DFT results

CrO (space group P42/mmc), same cell size and shape as CuO by PBEsol+SOC → near-Fermi-level density of states (DOS, window half-width ≈ 0.2 eV) 0.739 states/eV per atom, highest spin magnetic moment among all atomic sites 2.814 μB, maximum absolute local orbital moment 0.022 μB
Sr2PdLiAs2 (space group P-6m2), +1% [010] uniaxial strain by hybrid DFT (HSE06) → calculated band gap 0.00 eV
C18H4Cl4N4S4 (space group P-1) by PET-MAD-S 1.6+D3(BJ) (machine-learned potential) → volume per atom 13.6 Å³/atom; vs experiment: volume 13.47 Å³/atom (93 K, diffraction)
In6AlAs2P5 (space group Cm) by hybrid DFT (HSE06) → calculated band gap 1.39 eV
Sn2TiS4Se2 (space group C2/m) by HSE06+D3(BJ) → calculated minimum vertical band gap 0.937 eV
Zr4Cu3Ni5Sn4 (space group P-43m) by r2SCAN+rVV10 → formation enthalpy -0.44 eV atom⁻¹
Cs2NaNF6 (space group Fm-3m), under 9 GPa pressure by WC → volume per atom 13.4 Å³/atom
SnPtS2Te2 (space group Imm2) by hybrid DFT (HSE06) (remark: doubtful) → calculated minimum vertical band gap 0.272 eV